DFT results

r2SCAN gives MgZnHf2O6 in R3 (remark: doubtful: it includes the strain energy of another functional's geometry) an energy of formation of -3.11 eV/atom.

PBE predicts that InGa3O6 in Cm (+1.5% uniaxial strain along [010]) has a volume of 12.0 Å³/atom.

r2SCAN predicts that a sheet of WMo3SSe7 (biaxial strain ε∥ = -1%) (remark: doubtful) has an ionization energy of 5.59 eV.

PBE0@PBE gives rhombohedral Rb2CdSe2O6 in R-3m a calculated smallest direct gap of 6.462 eV. Measurements on it find a band gap of 4.75 eV (powder, UV-vis diffuse reflectance).

MACE-MPA-0 (machine-learned potential) gives tetragonal Fe2Ni in I4/mmm (ε_biax = +0.8% in the (001) plane) a volume of 11.7 Å³/atom.

CHGNet 0.3.0 (machine-learned potential) gives ZrGe2SiS8 in Imm2 (at 4 GPa) a volume of 19.2 Å³/atom.

LDA gives cubic cobalt monogermanide in F-43m a density of states within about 0.2 eV of the Fermi level of 0.589 states/eV per atom and an energy relative to the C2/m structure of 797.0 meV/atom.

MACE-MPA-0 (machine-learned potential) predicts that cubic carbon dioxide in Fm-3m has an energy relative to the P6222 structure of 2247 meV/atom.

PBE0@PBE predicts that Ge2SiN4 in P21/m (-1.5% biaxial strain in the (001) plane) has a calculated band gap of 5.34 eV.

r2SCAN gives trigonal W2MoO9 in P-3m1 a calculated band gap of 0.62 eV.

PBEsol predicts that a sheet of Sn2CO2 (+1.5% biaxial strain in its plane) has a lowest optical phonon at the zone centre (negative if imaginary) of 112.5 cm⁻¹.

MACE-MPA-0 (machine-learned potential) gives VMn3O8 in Pmmm (+0.5% biaxial strain in the (010) plane) a volume of 10.1 Å³/atom.

PET-OMAD-S (machine-learned potential) predicts that monoclinic WGeSi in Cm has a volume of 14.1 Å³/atom.

PBE gives trigonal EuSnN2 in P3m1 (ε_biax = +0.8% in the (0001) plane) a strain normal to the (0001) plane of -0.988 %.

PBEsol predicts that rhombohedral LiBiPb2O6 in R3 (ε_biax = -1% in the (0001) plane) has a hole mass (harmonic mean over directions) of 1.960 m_e, an energy relative to the unstrained cell of 1.749 meV/atom and a mean in-plane stress, positive in tension of -1.731 GPa.

LDA gives zinc-blende silicon carbide (ε_biax = -2% in the (111) plane) a mean electronic relative permittivity of 6.892, a long-wavelength refractive index (mean over directions) of 2.625 and a birefringence (extraordinary less ordinary index) of 0.034. Experimentally, unstrained SiC (3C, F-43m) has an electronic permittivity of 6.52. Experimentally, unstrained SiC (α (4H or 6H)) has a size of the birefringence of 0.043 (single crystal, at 589 nm). Experimentally, unstrained SiC (β, F-43m) has a refractive index of 2.63 (at 589 nm).